{"compound": "Li3N", "space_group": "No. 191", "method": "vdW-DF3-opt2", "calculated least direct gap [eV]": 1.36}
{"compound": "EuMg2Sb2", "space_group": "No. 164", "system": "cell and ions relaxed in r2SCAN+rVV10", "method": "LC-ωPBE", "calculated least direct gap [eV]": 6.01}
{"compound": "rock salt CsH", "method": "r2SCAN+D4", "calculated least direct gap [eV]": 2.64, "measured": "band gap = 4.4 eV (at zero pressure)"}
{"compound": "CsErZnSe3", "space_group": "No. 63", "method": "revTPSS", "remark": "4f levels left out", "calculated least direct gap [eV]": 2.30, "measured": "optical gap = 2.56 eV (for the face normal to the 10.9 Å axis, at an unstated temperature, by optical absorption, on a single crystal)"}
{"compound": "orthorhombic Ba2SiO4", "space_group": "Pnma", "method": "LAK", "calculated least direct gap [eV]": 5.34}
{"compound": "BaLa2In2S7", "space_group": "No. 55", "system": "using the r²SCAN-relaxed structure", "method": "PBE0", "calculated least direct gap [eV]": 2.91}
{"compound": "InPS4", "space_group": "No. 82", "system": "using the r²SCAN-relaxed structure", "method": "G0W0 from HSE06", "calculated least direct gap [eV]": 4.40, "measured": "band gap = 3.44 eV"}
{"compound": "rock salt PbTe", "space_group": "No. 225", "method": "LDA", "calculated least direct gap [eV]": 0.57, "measured": "smallest direct gap = 0.32 eV (rocksalt, 300 K, direct)"}
{"compound": "B4C", "space_group": "Cm", "method": "r2SCANh", "calculated least direct gap [eV]": 4.12, "measured": "B4C (icosahedral, R-3m): band gap = 2.0 eV"}
{"compound": "ErPdBi", "space_group": "F-43m", "method": "HSEsol", "remark": "4f levels left out", "calculated least direct gap [eV]": 0.26}
{"compound": "cubic ZnS", "method": "MS2", "calculated least direct gap [eV]": 2.54, "measured": "band gap = 3.6 eV (sphalerite, at Γ)"}
{"compound": "β-AgI", "space_group": "No. 186", "system": "cell and ions relaxed in r2SCAN+rVV10", "method": "HSE06", "calculated least direct gap [eV]": 2.53, "measured": "band gap = 2.8 eV"}